- substitutional Re on the Mo site next to Te vacancy in freestanding 2H-MoTe2 monolayer: dielectric-dependent range-separated hybrid r2SCAN ground-state charge for electron chemical potential at midgap 0.00 e, maximum stable defect charge q_max 1 e, smallest stable q (signed) -1 e
- surface reaction HCN_ads → CN_ads + H_ads on CoSi(100), Co/Si termination: rev-vdW-DF2 C-H bond length in the transition state (breaking bond) 1.51 Å, ν‡ (magnitude of the imaginary frequency, fixed slab) 611 1/cm, transition-state net Bader charge of the adsorbate -0.89 e, E_ZPE(TS) − E_ZPE(IS) -0.13 eV
- Pt2Si deposition via 2 PtCl2(CO)2(g) + 8 SiHCl3(g) → Pt2Si(s) + 7 SiCl4(g) + 4 CO(g) + 4 H2(g): optB88-vdW//rev-vdW-DF2 (remark: this method missed its lab check, putting depositions too far uphill) electronic contribution to the reaction energy -2.62 eV, reaction free energy at 200 °C with each gas at 1 bar -5.26 eV, reaction free energy at 300 °C with each gas at 1 bar -5.73 eV, reaction free energy at 400 °C with each gas at 1 bar -6.20 eV
- Cu2Al3 [#164], Al excess of 0.2 at.%: PBEsol + transition-state theory with r2SCAN vibrations (remark: the same calculation in r2SCAN missed its lab check on diffusion in compounds; a lower path may exist) E_a(Al, ∥ c, 300 °C) for net transport, non-tracer 1.20 eV, log₁₀ of the c-axis Al diffusivity for net mass transport (not the tracer diffusivity) in cm²/s at 100 °C -18.3, log₁₀ of the c-axis Al diffusivity for net mass transport (not the tracer diffusivity) in cm²/s at 300 °C -12.4, log₁₀ of the c-axis Al diffusivity for net mass transport (not the tracer diffusivity) in cm²/s at 400 °C -10.8
- a-SiO2 (4.1 OH/nm²), MoF6 adsorbed on a full inhibitor layer of (dimethylamino)trimethylsilane (bound by SiMe3(NMe2) + H* → SiC3H9* + C2H7N; 2.8 per nm²), less one molecule per cell,, 1.45 nm² surface unit cell: r2SCAN+rVV10 (remark: not checked against measurements; one patch of a glass that a learned potential made; the slab has a lower form) molecular adsorption energy, E(surface + molecule) − E(surface) − E(molecule) -0.41 eV
- RuSb [#62]: PBEsol a-axis lattice constant 5.8366 Å, b-axis lattice constant 3.8247 Å, c-axis length 6.5008 Å [experimental value: a = 5.961, b = 3.702, c = 6.58 Å (diffraction, on the paper's own axes)]
- (Mg, Ti)-codoped w-AlN with Mg on 8.33% and Ti on 8.33% of cation sites, film orientation (0001), -2% biaxial strain, Al40Mg4Ti4N48 simulation cell, one quasi-random structure: PBEsol (remark: the same calculation in r2SCAN+rVV10 missed its lab check) optical dielectric constant normal to the c-axis 4.95, ε_∞ parallel to c 5.35
- Ta(CO)3 adsorbed on the N-terminated (10-11) surface of ε-TaN: r2SCAN+rVV10//rev-vdW-DF2 (remark: the same calculation in rev-vdW-DF2 missed its lab check) formation energy taking Ta(s), CH4(g), H2O(g) and H2(g) as the reference states 2.58 eV
- the reaction Ru(Me-amd)2(CO)2* → Ru(Me-amd)(CO)2* + Me-amd* on Ru(0001) precovered with 10.1 H per nm², 1.59 nm² cell, Me-amd: N,N'-dimethylacetamidinate: r2SCAN+rVV10//rev-vdW-DF2 (remark: the same calculation in rev-vdW-DF2 missed its lab check on clean surfaces' barriers; the search may have missed a lower arrangement of the layer; DFT didn't follow the whole path) E_TS − E_IS, with the adsorbed reactant as initial state 0.30 eV, transition-state energy relative to the gas-phase reactant -3.31 eV
- F_Te in free-standing monolayer 2H-WTe2: r2SCAN+rVV10+SOC (remark: such values missed their lab check) (1-/2-) thermodynamic transition level above the valence band edge 1.47 eV, (1-/2-) thermodynamic transition level below the conduction band edge -0.62 eV, (-1/-2) charge transition level relative to the vacuum level -3.12 eV
- Mg at the Cu/α-Al2O3 coincidence phase boundary, (111) plane of Cu against the Al-terminated (0001) plane of α-Al2O3, most favorable segregation site, 1 solute per 0.72 nm², supercell with 13:4 surface cells, rotation angle 13.9°, in-plane strains in Al2O3 of -4.2% and -4.2%: r²SCAN (remark: an idealized interface, with no sites tried inside the Al2O3) nearest O neighbour distance from the Mg solute 1.95 Å, nearest Cu neighbour distance from the Mg solute 2.37 Å, nearest Al neighbour distance from the Mg solute 2.67 Å, Bader charge on the Mg solute atom 1.67 e, Mg solute Voronoi volume 12.1 Å³
- H-terminated Si(100)-(2×1) (one H per dimer atom), band of the bend of SiH bonded to three Si (4 modes per cell) at the reacting site before the step Si-H* + HfBr4 → Si-HfBr3* + HBr, 1.2 nm² supercell: rev-vdW-DF2 intensity-weighted mean harmonic frequency 592 1/cm